{"formula": "triclinic C2H6N10O2", "sg": "P-1, triclinic", "case": "-2% equibiaxial strain in (001)", "xc": "r2SCAN+D3(BJ)", "elastic strain energy [meV atom⁻¹]": 1.578, "mean biaxial stress (tension positive) [GPa]": -1.562}
{"formula": "tetragonal intermetallic ZrRuCoGa", "sg": "P-42m, tetragonal", "xc": "MACE-MPA-0 (machine-learned potential)", "bulk modulus K [GPa]": 184}
{"formula": "triclinic C2F6Hg2O6Se2", "sg": "P-1, triclinic", "case": "at 1.5 GPa", "xc": "r2SCAN+D3(BJ)", "remark": "doubtful", "directional harmonic mean hole mass ⟨1/m_h*⟩⁻¹ [mₑ]": 3.211}
{"formula": "CaMg5ZnCu", "sg": "C2/m", "xc": "MACE-MPA-0 (machine-learned potential)", "mean atomic volume [A^3/atom]": 23}
{"formula": "anosovite-type Ta3N5", "case": "+1.5% [001] uniaxial strain", "xc": "r2SCAN", "a-axis lattice constant [angstrom]": 3.860, "unit-cell edge length b [angstrom]": 10.26, "unit-cell parameter c [angstrom]": 10.46, "D_calc [g/cc]": 9.828, "average nearest-neighbour interatomic distance [angstrom]": 1.997, "distance from nitrogen to the closest atom in its first coordination shell [angstrom]": 1.952, "observed": "Ta3N5 (Cmcm): a = 3.886, b = 10.212, c = 10.262 Å (diffraction, on the paper's own axes); unstrained Ta3N5 (Cmcm): density 9.85 g/cm³"}
{"formula": "tetragonal intermetallic Fe6PtPdNi2", "sg": "P4mm, tetragonal", "xc": "HISS", "maximum local spin moment [μB]": 3.369}
{"formula": "tetragonal HfTiNi2Ge4 (hafnium titanium nickel germanide)", "sg": "P4mm, tetragonal", "xc": "HISS", "second-order elastic constant C33 [GPa]": 217.3, "second-order elastic constant C44 [GPa]": 91.76, "polycrystalline Poisson's ratio ν (Hill average)": 0.273, "polycrystalline longitudinal elastic wave velocity v_l [km s⁻¹]": 5.213, "transverse wave speed c_T in a polycrystalline solid [km s⁻¹]": 2.913, "Debye temperature Θ_D from the average sound velocity [K]": 392.2}
{"formula": "rhombohedral intermetallic TaCo", "sg": "R-3m, rhombohedral", "xc": "vdW-DF-C09", "remark": "doubtful: it includes the strain energy of another functional's geometry", "ΔH_f [eV atom⁻¹]": 0.2}
{"formula": "triclinic As4SO7", "sg": "P-1, triclinic", "case": "in the P4SO7 lattice", "xc": "rev-vdW-DF2", "remark": "doubtful", "directional harmonic mean hole mass ⟨1/m_h*⟩⁻¹ [mₑ]": 1.440}
{"formula": "orthorhombic ZrNiSi3 (zirconium nickel silicide)", "sg": "Cmmm, orthorhombic", "xc": "BEEF-vdW", "mean atomic volume [A^3/atom]": 15}
{"formula": "orthorhombic intermetallic TiAlRu", "sg": "Pmma, orthorhombic", "xc": "HSE06", "calculated electronic band gap [eV]": 0.0}
{"formula": "trigonal intermetallic TiNbNi2Cu2", "sg": "P-3m1, trigonal", "xc": "PET-OMat-S (machine-learned potential)", "ΔH_f [eV atom⁻¹]": -0.2}
{"formula": "cubic Y3TiO (yttrium titanium oxide)", "sg": "Pm-3m, cubic", "case": "in the Y3ZrO lattice", "xc": "r2SCAN", "second-order elastic constant C44 [GPa]": 59.81, "maximum local spin moment [μB]": 1.394, "polycrystalline Poisson's ratio ν (Hill average)": 0.260, "polycrystalline longitudinal elastic wave velocity v_l [km s⁻¹]": 5.085, "transverse wave speed c_T in a polycrystalline solid [km s⁻¹]": 2.897, "Debye temperature Θ_D from the average sound velocity [K]": 338.4}
{"formula": "Zn3N2", "sg": "Fmmm", "xc": "PBEsol", "remark": "doubtful: it relaxed to a cell whose proportions differ from the given one's by over 8%", "bulk modulus K [GPa]": 135}
{"formula": "rhombohedral In4AlSb2As3", "sg": "R3m, rhombohedral", "xc": "r2SCAN", "mean atomic volume [A^3/atom]": 30}
{"formula": "cubic SrZnYTaO6", "sg": "F-43m, cubic", "xc": "r2SCAN", "mean atomic volume [A^3/atom]": 12}
{"formula": "hexagonal intermetallic RbPbBi", "sg": "P63mc, hexagonal", "case": "+2% equibiaxial strain in (11-20)", "xc": "HSE06", "ε_zz (z normal to the (11-20) plane) [%]": -1.305}
{"formula": "CoPd4In5", "sg": "P4/mmm", "xc": "PBEsol", "a-axis lattice constant [angstrom]": 3.177, "unit-cell parameter c [angstrom]": 16.48, "D_calc [g/cc]": 10.57, "average nearest-neighbour interatomic distance [angstrom]": 2.775}
{"formula": "orthorhombic Sn3Pb3C4Ge2", "sg": "Pmm2, orthorhombic", "xc": "LDA", "remark": "doubtful: it includes the strain energy of another functional's geometry", "ΔH_f [eV atom⁻¹]": 1.0}
{"formula": "PtSCl2", "sg": "P-1", "case": "+1.2% biaxial strain in the (100) plane", "xc": "r2SCAN+rVV10", "distance from Cl to its farthest first-shell neighbor [angstrom]": 2.389, "ε_zz (z normal to the (100) plane) [%]": -1.414}
{"formula": "orthorhombic Al3Si5N9O", "sg": "Pbcm, orthorhombic", "xc": "SevenNet-0 (machine-learned potential)", "mean atomic volume [A^3/atom]": 10}
{"formula": "orthorhombic intermetallic CoNiFe6", "sg": "Cmmm, orthorhombic", "xc": "r2SCAN", "density of states within about 0.2 eV of the Fermi energy [states/eV per atom]": 0.594, "spin polarisation of the electronic states near the Fermi level [%]": -56.27, "maximum local spin moment [μB]": 2.841}
{"formula": "hexagonal WN (tungsten nitride)", "sg": "P63mc, hexagonal", "case": "initial structure: P63mc", "xc": "MACE-MPA-0 (machine-learned potential)", "remark": "doubtful", "mean atomic volume [A^3/atom]": 10, "observed": "WN (P-6m2): volume 10.23 Å³/atom (diffraction)"}
{"formula": "monoclinic Pt3Se4 (platinum selenide)", "sg": "C2/m, monoclinic", "xc": "r2SCAN", "D_calc [g/cc]": 10.59, "average nearest-neighbour interatomic distance [angstrom]": 2.544, "a-axis lattice constant [angstrom]": 12.92, "unit-cell edge length b [angstrom]": 3.915, "unit-cell parameter c [angstrom]": 6.359, "lattice parameter β (conventional cell) [degrees]": 118.6}